Computed values

Ti$_2$Nb$_2$CN$_3$ in Pmmm, orthorhombic, (100) biaxial strain, ε = +2% by PET-OMAD-S (machine-learned potential) → strain-induced change in total energy 13.30 meV/atom, half-trace of the in-plane stress tensor (compression negative) 10.24 GPa
Ti2TaNi2Al11 in P4mm, +2% biaxial strain in the (100) plane by PBEsol → electronic density of states near the Fermi level (within about 0.4 eV) 0.417 states/eV per atom
zinc-blende indium(III) antimonide in F$\bar{4}$3m, cubic by LDA → empirically estimated Vickers hardness 3.221 GPa, isotropic aggregate V$_P$ 3.580 km s⁻¹, speed of sound (shear waves, polycrystal) 1.913 km s⁻¹, Debye temperature from elastic constants 197.0 K; vs measured: Knoop hardness 223 kgf/mm² (zincblende, 300 K), longitudinal speed of sound 3.59 km/s (293 K), transverse speed of sound 1.91 km/s (293 K), Debye temperature 200 K (zincblende, 0 K)
LiLaCu$_4$Ge$_4$ in P4mm, tetragonal by PBE → electronic density of states near the Fermi level (within about 0.2 eV) 0.429 states/eV per atom
Na$_2$TaNbO$_6$ in R3, rhombohedral, -0.5% [0001] uniaxial strain by PET-OMAD-S (machine-learned potential) → atomic volume 11.9 Å^3/atom
Ni2Cu5 in R-3m by SevenNet-0 (machine-learned potential) (remark: without LO-TO splitting) → highest Γ-point phonon frequency 235 cm⁻¹
Mg$_2$HgSeTe$_2$ in I$\bar{4}$m2, tetragonal, +3.6% (001) biaxial strain, out-of-plane dimension fixed by PET-MAD-S 1.6 (machine-learned potential) → lowest ω$_{opt}$(Γ) (< 0 if imaginary) 36.71 cm⁻¹
niobium iron antimonide half-Heusler by r2SCAN → atomic volume 17.3 Å^3/atom
NbVN$_2$ in Imm2, orthorhombic by r2SCAN → electronic density of states near the Fermi level (within about 0.2 eV) 0.116 states/eV per atom
Ru3Ir in R-3m by PBEsol → volumetric mass density 15.19 g cm⁻³, average nearest-neighbour interatomic distance 2.658 Å, unit-cell parameter a 2.675 Å, unit cell dimension c 26.23 Å, Ir-site bond length averaged over the 12 nearest neighbours 2.688 Å
Na$_3$HfF$_8$ in Cmcm, orthorhombic, (010) biaxial strain, ε = -4.5% by PET-OMAD-S (machine-learned potential) → atomic volume 14.4 Å^3/atom
CdI2-type titanium ditelluride, (0001) biaxial strain, ε = +1% by LDA → theoretical electronic band gap 0.00 eV; vs measured: unstrained TiTe2 (P-3m1): band gap 0 eV (metallic, no gap)
Cd$_3$SeTe$_2$ in P$\bar{3}$m1, trigonal, at 4.5 GPa by PET-MAD-S 1.6 (machine-learned potential) → atomic volume 24.6 Å^3/atom
W$_2$SSe$_2$Te in Cm, monoclinic by rev-vdW-DF2 → orientationally averaged effective hole mass (harmonic average) 0.995 m_e
In$_4$SiO$_8$ in C2/m, monoclinic, at 4.5 GPa by PBEsol → theoretical min. direct gap 1.551 eV
GST-225 (Ge$_2$Sb$_2$Te$_5$) in Cm, monoclinic, -1.2% [001] uniaxial strain by PET-OMat-S (machine-learned potential) → atomic volume 32.0 Å^3/atom
Na$_2$HgI$_4$ in I$\bar{4}$, tetragonal, (001) biaxial strain, ε = +1% by r2SCAN → orientationally averaged effective hole mass (harmonic average) 0.994 m_e
LiCaSb in P4/nmm, tetragonal by PBEsol (remark: without LO-TO splitting) → highest Γ-point phonon frequency 378 cm⁻¹
Fe$_3$CoPdNi in P4mm, tetragonal by LDA → theoretical electronic band gap 0.00 eV
Ge$_2$MoCrTe$_6$, 2D form, in-plane uniaxial ε = +2%, ⊥ shortest lattice translation by rSCAN → largest on-site spin moment 3.087 μB
InGaAl2O6 in Cm by LDA → formation enthalpy -2.69 eV per atom
L10 FeNi, -2% [110] uniaxial strain by EAM (force field) → strain-induced change in total energy 2.816 meV/atom, axial stress under uniaxial loading (tensile positive) -4.280 GPa
CdGeP2 in R3m by PBEsol → atomic volume 22.8 Å^3/atom; vs measured: CdGeP2 (I-42d): volume 22.15 Å³/atom (diffraction)
stannous oxide (SnO), 2D form, in-plane strain: +2.4%, biaxial by PBE → ionization energy 5.34 eV
Cu$_3$Co in Imm2, orthorhombic by MACE-MPA-0 (machine-learned potential) → bulk modulus B$_0$ 145 GPa
InGa$_2$As$_3$ in Cm, monoclinic, shear strain of +3% between the [100] and [010] directions by PBE → strain-induced change in total energy 2.021 meV/atom, shear stress component 0.850 GPa
KSc2AgO4 in C2/m, -3% uniaxial strain along [100] by PBEsol → theoretical electronic band gap 2.06 eV
HfZrN2 in P4/mmm, on the lattice of HfTiN2 by r2SCAN → electronic density of states near the Fermi level (within about 0.2 eV) 0.274 states/eV per atom, average v$_F$ 11.09 10⁵ m/s
In$_3$Ga$_2$AlN$_6$ in P3m1, trigonal by PET-OMat-S (machine-learned potential) → formation enthalpy -0.31 eV per atom
dysprosium aluminate (DyAlO$_3$) in R$\bar{3}$c, rhombohedral by PBEsol → magnetization M 1.00 μB per atom
wurtzite GaP in P63mc, -2.4% uniaxial strain along [0001] by PBEsol (remark: doubtful) → ε$_∞$ (isotropic average) 10.31; vs measured: unstrained GaP (F-43m): electronic permittivity 9.11
Ti$_2$PtNiSi$_4$ in Pm, monoclinic, (001) biaxial strain, ε = -1.6% by PW91 → electronic density of states near the Fermi level (within about 0.2 eV) 0.404 states/eV per atom